CoScO3 perovskite(121), slab: large
functional: the study of adsorption in HSE06 (starting from r2SCAN's structures)
adsorption energy E_ads of CO calculated with the HSE06 hybrid functional: -1.50 eV

TiNb2S6 (titanium niobium sulfide) in P3m1
functional: r2SCAN+rVV10
bulk modulus K: 48 GPa

M'-GdTaO4
functional: r2SCAN meta-GGA
magnetic moment: 0.00 μB per atom
observed: GdTaO4 (C2/c): saturation moment per atom 1.147 μB (powder, saturating magnetisation at 2 K and 9 T)

Si2ON2(501) in Imm2
functional: r2SCAN meta-GGA
surface energy: 2.45 J m-2

BiSbF8 in P-1
functional: HSE06 hybrid DFT
cell volume per atom: 16.4 Å3/atom

SmFe2Si2 in I4/mmm, (103) surface, no spin
functional: r2SCAN meta-GGA
E_vac − EF: 4.03 eV

Dy2O2S in P-3m1
functional: GW (G0W0@r2SCAN)
remark: 4f levels left out
computed bandgap: 4.83 eV

Ag3AsSe4 in I-42m
functional: r2SCANh
cell volume per atom: 26.1 Å3/atom

NbXeF7 in P21/c
functional: DD-RSH-CAM with spin-orbit coupling
computed bandgap: 8.10 eV

NaGdCd10O8S4 in P1
functional: HSEsol
remark: the magnetic order is undecided
magnetic moment: 0.29 μB per atom

ScHf2TiC4 (scandium hafnium titanium carbide) in R-3m
functional: r2SCAN meta-GGA
magnetic moment: 0.00 μB per atom

Au8WTcSb6F48 in P-1
functional: r2SCAN+rVV10
E_form: -1.99 eV/atom

BaMg3(PO4)2(SO4) in P-3, (0001)-oriented surface
functional: r2SCAN+rVV10
ionisation energy: 10.01 eV

ErNiSi (erbium nickel silicide) in Pnma
functional: r2SCAN meta-GGA
rigidity modulus: 71 GPa
Young's modulus: 178 GPa

Ca5Si3 (calcium silicide) in I4/mcm, (102)-oriented surface
functional: r2SCAN meta-GGA
surface energy: 0.82 J m-2

VSb2I2 in P-3m1
functional: r2SCAN+rVV10
bulk modulus K: 20 GPa